Calculated properties

VO(SeO3) (vanadyl selenite) in #14 | r2SCAN+U | volume: 12.9 Å³/atom
(011)-oriented Sr4ZrN4 surface in #2 | r2SCAN meta-GGA | E_vac − E_VBM: 1.92 eV
MgHgSe2 in P-4m2, start: r²SCAN | G0W0 from r2SCAN | minimum direct G0W0 band gap (r2SCAN starting point): 1.84 eV | G₀W₀/r²SCAN gap difference E_g(direct) − E_g(fundamental): 0.00 eV
Sr2CuGa in Amm2, spin-orbit: if heavy | isotropic Eliashberg theory in r2SCAN | isotropic Eliashberg T_c (r2SCAN, SOC-corrected where applicable): 0.4 K
3R-cuprous aluminate | r2SCAN meta-GGA | volume: 9.9 Å³/atom [experiment: volume = 10.04 Å³/atom (diffraction)]
(101)-oriented Sc5GeTe5 surface in #12 | r2SCAN+rVV10 | work function: 4.01 eV
Li4Ba3As4 in #71 | r2SCAN meta-GGA | formation energy: -1.12 eV per atom
SmAlO3 (samarium orthoaluminate) in #62 | r2SCAN+rVV10 | max. AOFM for longitudinal acoustic waves: 0.44 10⁻¹⁵ s³/kg | maximum Brillouin figure of merit n⁷p²/(ρv): 40.4 10⁻⁹ m² s/kg | orientation-averaged dn/dp: 0.99 10⁻³ per GPa | stress-optical constant C_max: 2.55 per TPa